We ran WC on samarium monosulfide in Fm-3m (-1% uniaxial strain along [110]) and found that its computed band-gap energy is 0.00 eV. Experiment gives unstrained SmS (Fm-3m) a band gap of 0.23 eV. When karrooite (magnesium dititanate) in Cmcm (-1% biaxial strain in the (100) plane) is calculated with r2SCAN meta-GGA, the E_strained − E_unstrained is 2.170 meV/atom and the direction-averaged in-plane stress σip (positive for tension) is -2.788 GPa. When Co2HfSi2 in I4/mmm (+0.8% biaxial strain in the (001) plane) is calculated with r2SCAN meta-GGA, the density of electronic states g(E) within roughly 0.2 eV on either side of the Fermi level is 0.466 states/eV per atom. When a sheet of MoReSe4 is calculated with DFT (PBE), the work function φ is 4.32 eV. When Be2Ge in Fm-3m is calculated with PBE+D3(BJ), the density of electronic states g(E) within roughly 0.2 eV on either side of the Fermi level is 0.077 states/eV per atom. When Al4PAs3 in P-43m (+1% uniaxial strain along [001]) is calculated with DFT (PBEsol), the mass per unit volume is 3.378 g/cm3, the average nearest-neighbour interatomic distance is 2.418 Å, the distance from aluminum to the closest atom in its first coordination shell is 2.396 Å, the longest Al–X distance (X = first-shell neighbor) is 2.454 Å and the mean transverse strain ε_trans is -0.333 %. When CuCo7 in P4/mmm (-1% biaxial strain in the (001) plane) is calculated with DFT (PBE), the magnetization M is 1.41 μB/atom. We ran PET-MAD-S 1.6 (machine-learned potential) on Pd2SiGe in P21 and found that its average volume per atom is 15.1 Å³ per atom. When Sn3GeSi2N8 in Pm is calculated with PET-MAD-S 1.6 (machine-learned potential), the bulk modulus B is 147 GPa. When NbTiN2 in P4/mmm (on the lattice of HfTiN2) is calculated with MACE-MPA-0 (machine-learned potential), the Hill shear modulus is 91.13 GPa, the Young's modulus (Voigt–Reuss–Hill average) is 240.5 GPa, the stiffness matrix element C11 is 338.0 GPa, the stiffness matrix element C12 is 217.3 GPa, the stiffness matrix element C13 is 110.7 GPa and the stiffness matrix element C33 is 446.1 GPa. We ran r2SCAN meta-GGA on ScCu2InO4 in C2/m and found that its average volume per atom is 13.3 Å³ per atom. When CaNiH3 in Pm-3m is calculated with DFT-LDA, the density of electronic states g(E) within roughly 0.2 eV on either side of the Fermi level is 0.167 states/eV per atom.